First-principles data

[r2SCAN meta-GGA] Ca₃Pb₆BiSb₂ [C2/m, no. 12]: elastic Debye temperature θD = 135.2 K
[HSE06 hybrid DFT] Sc3CoAl3Si2 [P-62m]: elastic Debye temperature θD = 648.7 K
[MACE-MPA-0 (machine-learned potential)] V₂Cu₅Pd [C222, no. 21] (remark: not the ground state): elastic Debye temperature θD = 361.3 K
[DFT (PBEsol)] Ti₂Pb [Cmcm, no. 63]: elastic Debye temperature θD = 287.8 K
[DFT-LDA] RbTlO [R3m, no. 160]: elastic Debye temperature θD = 174.5 K
[DFT-LDA] ordered Sr₀.₅Ca₀.₅O₂ [C2, no. 5]: elastic Debye temperature θD = 457.6 K
[DFT (PBEsol)] CuZnHgBS₄ [I4̄, no. 82]: elastic Debye temperature θD = 334.7 K
[DFT (PBEsol)] V₄AlMo₃ [Fmmm, no. 69]: elastic Debye temperature θD = 452.8 K
[DFT (PBEsol)] Cd2HgZnS4 [R3m]: elastic Debye temperature θD = 219.6 K
[DFT (PBEsol)] AuInAt₄ [I4̄, no. 82]: elastic Debye temperature θD = 81.31 K
[DFT (PBEsol)] K₅H₄Cl [Immm, no. 71]: elastic Debye temperature θD = 290.7 K
[DFT-LDA] AgPN₂ [I4̄2d, no. 122]: elastic Debye temperature θD = 554.1 K
[PET-OMat-S (machine-learned potential)] CaAgIn₂ [Cmcm, no. 63]: elastic Debye temperature θD = 198.0 K
[BLYP] BaTa₂O₆ (barium metatantalate) [P3̄1m, no. 162]: elastic Debye temperature θD = 311.4 K
[PBEsol+SOC] RbY₂CsS₄ [P6̄m2, no. 187]: elastic Debye temperature θD = 288.2 K
[DFT (PBEsol)] Lu₆In₃PN₂ [C2/m, no. 12]: elastic Debye temperature θD = 280.1 K
[DFT (PBEsol)] CsAgCdTe2 [I-4m2]: elastic Debye temperature θD = 116.4 K
[HISS] MnAlSn [I4mm, no. 107]: elastic Debye temperature θD = 494.7 K
[HSE06 hybrid DFT] NbCd₂ [P6/mmm, no. 191]: elastic Debye temperature θD = 312.7 K
[DFT (PBEsol)] Cs2CaMg2S4 [C2/m]: elastic Debye temperature θD = 256.2 K
[DFT (PBEsol)] CsRhSe2 [R-3m]: elastic Debye temperature θD = 247.9 K
[DFT (PBEsol)] beta-Ga2O3 [C2/m]: elastic Debye temperature θD = 533.2 K [experimental value: Debye temperature 562 K (single crystal, from elastic constants measured by resonant ultrasound spectroscopy)]
[PET-OMat-S (machine-learned potential)] CaGaAlSe₄ [Cmcm, no. 63]: elastic Debye temperature θD = 224.2 K
[DFT (PBEsol)] HfZr2MoN4 [Pmmm]: elastic Debye temperature θD = 519.1 K